Simulation summary

Within r2SCAN, the (0001) surface of alpha-quartz-type beryllium fluoride (5.3 Å film) (remark: doubtful) is found to have a nearest-neighbor distance averaged over all atoms of 1.469 Å and a shortest interatomic contact of 1.403 Å.
The (110) surface of rock-salt strontium oxide (space group Fm-3m) (3.6 Å film) was studied in HSE06@PBE, where its calculated lowest direct band-gap energy E<sub>dir</sub> equals 3.184 eV. Experimentally, SrO (Fm-3m) has a smallest direct gap of 5.79 eV (at X, at an unstated temperature, by optical measurements, on a single crystal).
Within PBEsol, the (100) surface of silica (space group I4<sub>1</sub>/amd) (7.1 Å film) is found to have an electron affinity (EA) of 2.93 eV. Measurements on SiO2 (amorphous) find an electron affinity of 0.9 eV (300 K, approximate).
A neutral palladium vacancy defect (VPd) in PdAu<sub>3</sub> (space group I4/mmm) (32-atom cell, Au-rich) was studied in SevenNet-l3i5 (machine-learned potential), where its formation energy E<sub>f</sub> equals 0.51 eV.
Within EAM (force field), Co<sub>2</sub>CuAl (space group C2/c) (remark: without LO-TO splitting) is found to have a maximum zone-center phonon frequency (no LO-TO splitting) of 352 cm^-1.
A substitutional lanthanum impurity at the actinium site (LaAc) in Ac<sub>2</sub>ZnPb (space group Fm-3m) (1 in 16) was studied in PBEsol, where its average DOS within approximately ±0.4 eV of the Fermi level equals 0.899 states/eV per atom.
A neutral F vacancy (1-fold site) in BiF5 (space group I4/m) (24-atom cell) was studied in PBE+D3(BJ), where its total magnetization of the cell equals 1 μB and its highest spin moment of any atom equals 0.266 μB.
A substitutional boron impurity at the carbon site (BC) (site 2 of 2) in Si<sub>2</sub>CGe (space group P3m1) (25% B) was studied in WC, where its average DOS within approximately ±0.4 eV of the Fermi level equals 0.147 states/eV per atom.
ordered In<sub>0.5</sub>Ga<sub>0.5</sub>N (space group P3m1) was studied in GW (G₀W₀@PBE), where its calculated band-gap energy equals 0.77 eV. Measurements on In0.5Ga0.5N (alloy, wurtzite, P63mc) find a band gap of 1.75 eV (film, 295 K, optical absorption).
Ga<sub>4</sub>P<sub>2</sub>AsSb (space group R3m) was studied in MACE-MPA-0 (machine-learned potential) (remark: without LO-TO splitting), where its maximum zone-center phonon frequency (no LO-TO splitting) equals 353 cm^-1.
An atomically thin sheet of platinum disulfide (space group P-3m1) (2 layers) was studied in LDA, where its electron affinity (EA) equals 5.01 eV.
The (100) surface of ordered TiGe<sub>0.5</sub>Si<sub>1.5</sub> (space group C2) (6.3 Å film) was studied in PBEsol, where its work function equals 4.29 eV.